We ran PBE0@PBE on the (110) face of orthorhombic SrCO<sub>3</sub> (strontium carbonate) (space group Pnma, No. 62) (11.2 Å thick layer) and found that its calculated direct band gap is 5.945 eV.
When rhombohedral MgZrN<sub>2</sub>(11-20) surface (space group R-3m, No. 166) (8.0 Å thick layer) is calculated with HSE, the calculated direct band gap is 1.830 eV.
Experimentally, bulk ZnO (P63mc) has a band gap of 3.2 eV (300 K). When B4 zinc oxide(10-10) surface (8.5 Å thick layer) is calculated with HSE06@PBE, the calculated direct band gap is 2.630 eV.
Measurements on bulk C (diamond) find a smallest direct gap of 7.3 eV (E0' transition). When the (0001) face of hexagonal diamond (carbon) (10.4 Å slab, dangling bonds saturated with H) is calculated with HSE06@PBE, the calculated direct band gap is 3.121 eV.
When a sheet of rhombohedral PbTiCl<sub>6</sub> (space group R3, No. 146) (layer number N = 1) is calculated with GLLB-SC, the calculated direct band gap is 3.335 eV.
We ran LAK on orthorhombic YAl<sub>2</sub>N<sub>3</sub> (space group Cmc2<sub>1</sub>, No. 36) and found that its calculated direct band gap is 3.187 eV.
When bulk BaF2 (fluorite, Fm-3m) is measured, the smallest direct gap is 11.0 eV (single crystal, Γ15-Γ1 interband transition, above exciton peak, reflection spectra). When cubic barium fluoride(111) surface (space group Fm-3m, No. 225) (18.0 Å thick layer) is calculated with HSE06@PBE, the calculated direct band gap is 8.096 eV.
We ran HSE06@PBE on monoclinic ordered Ga<sub>0.4</sub>Al<sub>0.6</sub>P(010) surface (space group Cm, No. 8) (3.9 Å thick layer) and found that its calculated direct band gap is 3.072 eV.
When rhombohedral Cd<sub>2</sub>PI(11-20) surface (space group R3m, No. 160) (6.5 Å thick layer) is calculated with r²SCAN, the calculated direct band gap is 1.949 eV.
When orthorhombic ordered Ge<sub>0.5</sub>Sn<sub>0.5</sub>O<sub>2</sub>(010) surface (space group Cmmm, No. 65) (6.6 Å thick layer) is calculated with GLLB-SC, the calculated direct band gap is 3.444 eV.
Experiment gives bulk LiGaO2 (Pna21) a band gap of 5.2 eV. When the (001) face of tetragonal LiGaO<sub>2</sub> (lithium gallate) (space group P4<sub>1</sub>2<sub>1</sub>2, No. 92) (9.6 Å thick layer) is calculated with DFT-LDA, the calculated direct band gap is 2.609 eV.
In the lab, bulk TiO2 (rutile, P42/mnm) shows a smallest direct gap of 3.2 eV. We ran r2SCANh on the (110) face of rutile (titanium dioxide) (9.7 Å thick layer) and found that its calculated direct band gap is 2.580 eV.
When trigonal Mg<sub>2</sub>CdZnO<sub>4</sub>(11-20) surface (space group P3m1, No. 156) (8.3 Å thick layer) is calculated with GGA-PBE, the calculated direct band gap is 1.639 eV.
When BP (F-43m) is measured, the smallest direct gap is 4.25 eV (film, photo- and electroreflectance). We ran rev-vdW-DF2 on a sheet of hexagonal BP (boron phosphide) (space group P6<sub>3</sub>/mmc, No. 194) (layer number N = 1) and found that its calculated direct band gap is 0.916 eV.
Experimentally, bulk SiO2 (P42/mnm) has an optical gap of 8.75 eV (single crystal, 290 K, optical absorption threshold). When rutile-type silica(001) surface (16.2 Å thick layer) is calculated with HSE06@PBE, the calculated direct band gap is 4.401 eV.
As measured, bulk HgTe (F-43m) has a band gap of 0 eV (a semimetal, at an unstated temperature). When the (10-10) surface of wurtzite HgTe (space group P63mc) (8.0 Å film) is calculated with HSE03, the calculated direct band gap is 1.133 eV.
In experiments on Ga2S3 (Cc), the band gap is 3.2 eV. We ran HSE on orthorhombic Ga<sub>2</sub>S<sub>3</sub> (gallium(III) sulfide) (space group Imm2, No. 44) and found that its calculated direct band gap is 2.744 eV.
We ran GGA-PBE on tetragonal BaZnAsF(100) surface (space group P4/nmm, No. 129) (8.4 Å thick layer) and found that its calculated direct band gap is 1.058 eV.
When the (001) surface of ZrS2 (space group P21/c) (9.3 Å film) is calculated with HSE06@PBE, the calculated direct band gap is 2.230 eV.
We ran revPBE on the (11-20) surface of Ge3Si (space group P3m1) (12.0 Å film, hydrogen-capped) and found that its calculated direct band gap is 1.126 eV.
When a sheet of tetragonal PtZnO<sub>2</sub> (space group P4/nmm, No. 129) (N = 2 layers) is calculated with GGA-PBE, the calculated direct band gap is 0.808 eV.
We ran HSE06@PBE on the (010) surface of Y2GaAlN4 (space group Cm) (3.5 Å film) and found that its calculated direct band gap is 2.686 eV.
When hexagonal MoSTe (space group P6<sub>3</sub>mc, No. 186) is calculated with HSE06@PBE, the calculated direct band gap is 1.841 eV.
We ran vdW-DF2 on the (11-20) surface of KCaCO3F (space group P-6m2) (10.3 Å film) and found that its calculated direct band gap is 3.925 eV.